Calculated properties

| Formula | Space group | System | Functional | Remark | Result | expt. |
|---|---|---|---|---|---|---|
| La4Ba2SO7 | #160 | +1.5% isotropic strain within the (0001) plane | PBEsol+D3(BJ) | - | calculated band gap 3.4 eV | - |
| GaCdCsCl6 | #149 | - | r2SCAN | - | calculated smallest direct gap 4.222 eV | - |
| Pd2PtZr | #123 | - | PBEsol | - | bulk modulus 215 GPa | - |
| AgGeSiAsP2 | #1 | - | PBEsol | - | longitudinal speed of sound in a polycrystal 4.987 km/s; transverse speed of sound in a polycrystal 2.463 km/s; elastic Debye temperature 299.7 K | - |
| BaRbAs | #129 | at the lattice parameters of RbBaSb | PBEsol | - | calculated band gap 0.4 eV | - |
| SrBrI | #129 | - | r2SCAN | - | volume 35 Å³/atom | - |
| Cu4CaP2 | #166 | - | LDA | doubtful: it includes the strain energy of another functional's geometry | formation energy -0.5 eV/atom | - |
| CuAg2In | I4/mmm | - | MACE-MPA-0 (machine-learned potential) | - | shear modulus (Hill average) 13.57 GPa; Young's modulus (Hill average) 38.57 GPa; elastic constant C11 91.42 GPa; elastic constant C12 89.58 GPa; elastic constant C13 68.60 GPa; elastic constant C33 95.96 GPa | - |
| AlB2N3 | P63mc | -1% biaxial strain in the (0001) plane | HSE06 | - | calculated smallest direct gap 6.506 eV | - |
| AlZnRbBr6 | #149 | - | HSE06 | - | formation energy -1.3 eV/atom | - |
| ZnPt2Au | #123 | - | optB88-vdW | - | density of states within about 0.2 eV of the Fermi level 0.711 states/eV per atom; mean Fermi velocity 4.326 10⁵ m/s | - |
| Al7Cu | #2 | at the lattice parameters of AgAl7 | PBEsol | - | phonon-limited resistivity at 300 K 7 μΩ cm | - |
| orthorhombic ZnCu2SiS4 | - | - | r2SCAN | - | volume 18 Å³/atom | volume = 18.26 Å³/atom (296 K, diffraction) |
| Al3ZnSr3Si2 | #189 | - | r2SCAN | - | formation energy -0.3 eV/atom | - |
| CaZn2O3 | P31m | - | SOGGA | - | mean electron effective mass 0.23 m_e | - |
| TiO2(B) | - | uniaxially strained by +1.5% along [001] | r2SCAN | - | volume 12 Å³/atom | unstrained TiO2 (P42/mnm): volume = 10.39 Å³/atom (diffraction) |
| 2H-CuScO2 | - | uniaxially strained by -3% along [1-100] | PBEsol | - | energy relative to the unstrained cell 6.437 meV/atom; uniaxial stress, positive in tension -5.465 GPa | - |
| Al3CoTi2 | #166 | external pressure of 8 GPa | HSE06 | - | lowest optical phonon at the zone centre (negative if imaginary) 125.0 cm⁻¹ | - |
| Hf3TiPd2 | P4mm | - | PET-OMat-S (machine-learned potential) | - | volume 19 Å³/atom | - |
| D019 InTi3 | - | - | HSE12s | - | volume 18 Å³/atom | - |
| AgInSb | P4/nmm | - | PBEsol | without LO-TO splitting | highest zone-center phonon frequency 143 cm-1 | - |
| Be2MgAs2 | #164 | - | HSE06 | - | density 4.048 g/cm³; mean distance to the nearest neighbour 2.381 Å; lattice constant a 3.769 Å; lattice constant c 6.408 Å; mean distance from the As site to its 4 nearest neighbours 2.295 Å | a = 3.781 Å (Guinier powder X-ray diffraction) |
| AlCuZr2 | #47 | - | HSE06 | - | calculated band gap 0.0 eV | - |
| CrHf5 | #65 | - | PET-OMat-S (machine-learned potential) | - | formation energy 0.1 eV/atom | - |
| PtPd3 | #139 | at the lattice parameters of Rh3Pt | HSE06 | - | density of states within about 0.2 eV of the Fermi level 1.325 states/eV per atom; mean Fermi velocity 3.605 10⁵ m/s | - |
| Cd3Mg3Se2Te4 | #156 | (0001) in-plane biaxial strain of +1%, no out-of-plane cell relaxation | LDA | - | energy relative to the unstrained cell 1.894 meV/atom; mean in-plane stress, positive in tension 0.963 GPa | - |
| Al2Ga4InP7 | #160 | - | PBEsol | - | mean electron effective mass 0.39 m_e | - |
| W5AlTa4 | #123 | (001) in-plane biaxial strain of +1%, no out-of-plane cell relaxation | EAM (force field) | - | lowest optical phonon at the zone centre (negative if imaginary) 46.74 cm⁻¹ | - |
| InGa2AlP4 | P-42m | - | HSE12 | - | calculated band gap 2.5 eV | - |
| AlGaCaSe2S2 | #4 | +1.6% isotropic strain within the (010) plane | r2SCAN | - | lattice constant a 7.082 Å; lattice constant b 7.594 Å; lattice constant c 7.088 Å; density 3.389 g/cm³; mean distance to the nearest neighbour 2.390 Å; longest distance from Ga to its first shell of neighbours 2.444 Å | - |
| PdPt3 | #139 | (001) in-plane biaxial strain of +3%, no out-of-plane cell relaxation | PBEsol | - | density of states within about 0.2 eV of the Fermi level 1.926 states/eV per atom; mean Fermi velocity 2.863 10⁵ m/s; energy relative to the unstrained cell 42.95 meV/atom; mean in-plane stress, positive in tension 14.05 GPa | - |
| MgCs2I2Cl2 | #139 | - | r2SCAN+D3(BJ) | - | volume 36 Å³/atom | - |